Calculated properties

r2SCAN gives CaC6 (space group R-3m) a 300 K lattice-scattering resistivity in the basal plane of 13.23 μΩ·cm, a phonon-induced electrical resistivity in the c direction at 300 K of 59.04 μΩ·cm, a λ_ep of 0.847 and an electronic mean free path ℓ at 300 K of 7.565 nm. When it is measured, the resistivity is 46 μΩ cm (in the basal plane, 300 K, dc four-probe) and the electron–phonon coupling constant is 0.71 (by McMillan's formula, McMillan formula).
HSE06+D3 predicts that α-KrF2 (space group I4/mmm) (at 6 GPa) has a mean atomic volume of 15.2 Å³/atom.
optB88-vdW gives Pt3Te2Se4 (space group Cm) a formation energy from the elements of -0.32 eV per atom.
PBEsol predicts that CdHg3Te4 (space group R3m, No. 160) (at 1 GPa) has a mean atomic volume of 33.7 Å³/atom.
PBEsol predicts that rhombohedral GeTe has a bulk modulus K of 45 GPa. Measurements on it find a bulk modulus of 35 GPa (synchrotron powder XRD in a diamond anvil cell).
B3PW91 gives Br6KNaTe (space group P312, No. 149) (+1% uniaxial strain along [11-20], other dimensions held) a calculated band gap E_g of 3.71 eV.
PBEsol predicts that thortveitite-type Co2O7P2 has a mean atomic volume of 10.6 Å³/atom. Measurements on it find a volume of 11.36 Å³/atom (298 K, diffraction).
PBEsol predicts that GeInSb2 (space group R-3m, No. 166) (remark: without LO-TO splitting) has a highest Γ-point phonon frequency of 135 1/cm.
r2SCAN gives HfIn3N4 (space group Pm-3m, No. 221) (+0.8% biaxial strain in the (110) plane) a mean atomic volume of 12.9 Å³/atom.
r2SCAN+D3(BJ)-ATM gives Ag2InGaSe2Te2 (space group C2) a mean atomic volume of 28.9 Å³/atom.
MS0 predicts that Cd2Ir (space group Fm-3m, No. 225) has a formation energy from the elements of 0.42 eV per atom.
r2SCAN predicts that As2Ga2In2PSb (space group P2, No. 3) has a crystal density of 5.288 g/cm3, a ⟨d_NN⟩ of 2.509 Å, a lattice parameter a of 5.930 Å, a b-axis lattice constant of 5.989 Å, a c of 5.938 Å and an angle β between the conventional lattice vectors a and c of 90.42 degrees.